Computed values

According to HSE06+D3, C6H10Cl4N4Sn [P-1, #2] (under an applied pressure of 4 GPa) has an atomic volume of 11 Å³/atom.
When TaC (Fm-3m) is measured, the volume is 11.04 Å³/atom (diffraction). At the WC level, rock-salt TaC [Fm-3m] shows an atomic volume of 11 Å³/atom.
According to PET-OMat-S (machine-learned potential), Ga2Al2In3N2As5 [Cm, #8] has a formation energy of -0.3 eV atom⁻¹.
At the DFT (r2SCAN) level, Ga3InSb2As2 [P3m1, #156] (uniaxially strained by +3.6% along [1-100]) shows a calculated E_gap of 0.0 eV.
According to MACE-MPA-0 (machine-learned potential), Cu2Ni2Co3 [C2/m, #12] has a softest optical mode frequency at q = 0 (negative if unstable) of 121.5 cm^-1.
As measured, SnSe2 (P-3m1) has a density of 6.01 g/cm³ (trigonal) and a = 3.811, c = 6.137 Å (powder X-ray diffraction). According to r²SCAN+D3(BJ), CdI2-type SnSe2 has a theoretical density of 5.823 g/cm^3, an avg. NN distance r_NN of 2.712 Å, a cell length a of 3.825 Å, a c-axis lattice parameter of 6.226 Å and a ⟨d_NN⟩ (Sn site, 2-fold coordination) of 2.712 Å.
At the DFT (r2SCAN) level, AgRu3Ti8 [P4/mmm, #123] shows an atomic volume of 16 Å³/atom.
According to DFT (PBEsol), RhCrCoSe4 [Cm, #8] has an atomic volume of 17 Å³/atom.
At the DFT-LDA level, WGaInO6 [P-31c, #163] (remark: doubtful: it includes the strain energy of another functional's geometry) shows a formation energy of -2.2 eV atom⁻¹.
In the lab, unstrained CsIO3 (R3m) shows a volume of 20.37 Å³/atom (296 K, diffraction). According to PET-OMat-S (machine-learned potential), CsIO3 [R3m] (-2.4% biaxial strain in the (0001) plane) has an atomic volume of 21 Å³/atom.
At the hybrid DFT (HSE06) level, Cd5Hg3S7Te [Cm] shows a calculated E_gap of 1.2 eV.
According to hybrid DFT (HSE06), Sc2In2GaN5 [R-3m] has a single-crystal elastic constant C33 of 414.8 GPa, a single-crystal elastic constant C44 of 93.74 GPa, a Hill-averaged Poisson ratio of 0.283, a speed of sound (longitudinal, polycrystalline) of 7.259 km s⁻¹, a v_t (polycrystal) of 3.994 km s⁻¹ and a Θ_D (elastic) of 589.6 K.
According to hybrid DFT (HSE06), Zr2WTi2C5 [R-3m] (at 8 GPa) has a calculated E_gap of 0.0 eV.
According to HISS, RbKMoCl4Br2 [C2] (-1.2% uniaxial strain along [001]) has a largest local spin magnetic moment μ_spin of 1.569 μB.
According to GFN1-xTB (tight binding), Pt7Cu [Fm-3m] (-1% uniaxial strain along [111]) has a strain energy of 0.072 meV/atom and an axial stress under uniaxial loading (tensile positive) of -0.429 GPa.
According to SevenNet-l3i5 (machine-learned potential), Pb5Sn3O8 [I4mm, #107] has a bulk modulus B_0 of 26 GPa.
According to DFT (PBEsol), Pt2ZrLaGe2 [P-3m1, #164] has an atomic volume of 20 Å³/atom.
According to DFT (r2SCAN), Ga4N2AsSb [P-4m2, #115] has a formation energy of -0.1 eV atom⁻¹.
According to PET-OMat-S (machine-learned potential), Al4Au3Co [P-3m1, #164] has a bulk modulus B_0 of 106 GPa.
According to DFT (PBEsol), CaIrGaSn [Cmc21] has a softest optical mode frequency at q = 0 (negative if unstable) of 80.23 cm^-1.
According to hybrid DFT (HSE06), AuNaCaGeS4 [C2, #5] (-3% (010) biaxial strain) has a calculated minimum direct energy gap of 2.673 eV, a directionally averaged hole effective mass (harmonic mean) of 0.809 m₀, a strain energy of 11.54 meV/atom and a mean in-plane stress (negative in compression) of -2.560 GPa.
At the DFT (r2SCAN) level, Al5Co2Ta [I4/mmm, #139] (under an applied pressure of 6 GPa) shows an atomic volume of 13 Å³/atom.
According to DFT (PBEsol), Zr8MnNi [C2/m] (-1.5% uniaxial strain along [010]) has an atomic volume of 19 Å³/atom.
At the DFT (r2SCAN) level, In2SmO4Cl [P4/mmm, #123] shows an atomic volume of 16 Å³/atom.
At the hybrid DFT (HSE06) level, CoTa [Pnma, #62] shows a Θ_D (elastic) of 389.1 K.
At the r²SCAN+rVV10 level, AlNiMoTa [F-43m, #216] shows an electronic density of states near the Fermi level (within about 0.2 eV) of 0.344 states/eV per atom and an average Fermi velocity of 2.261 10⁵ m/s.
Measurements on Li (phase not stated) find a band gap of 0 eV (a metal, no gap). According to hybrid DFT (HSE06), hcp Li [P63/mmc, #194] has a calculated E_gap of 0.0 eV.
At the optB88-vdW level, MoSnSSe3 [Pm, #6] (remark: doubtful: the average over energy may be far from the value at the Fermi level itself, and can even change the other way) shows an electronic density of states near the Fermi level (within about 0.2 eV) of 0.358 states/eV per atom.
Experimentally, GaLaO3 (orthorhombic perovskite, Pnma) has a band gap of 4.4 eV. At the PBEsol+SOC level, GaLaO3 [Imma, #74] shows a calculated minimum direct energy gap of 3.631 eV.
According to PET-OMat-S (machine-learned potential), Y3Mg4Al2 [C2/m] has a softest optical mode frequency at q = 0 (negative if unstable) of 60.69 cm^-1.
According to MACE-MPA-0 (machine-learned potential), V2CuSe4 [C2/m, #12] has an arithmetic mean of the Voigt and Reuss shear moduli of 22.28 GPa, an E_VRH of 56.81 GPa, a Hill-averaged Poisson ratio of 0.275, a speed of sound (longitudinal, polycrystalline) of 3.425 km s⁻¹, a v_t (polycrystal) of 1.908 km s⁻¹ and a Θ_D (elastic) of 238.5 K.
At the DFT (PBEsol) level, AlAg6Co [P4/mmm, #123] (+0.75% (001) biaxial strain) shows a cell length a of 4.015 Å, a c-axis lattice parameter of 7.804 Å, a theoretical density of 9.679 g/cm^3, an avg. NN distance r_NN of 2.787 Å, a shortest bond length from Al to its first coordination sphere of 2.824 Å and a longest center-to-vertex distance in the Al coordination polyhedron of 2.839 Å.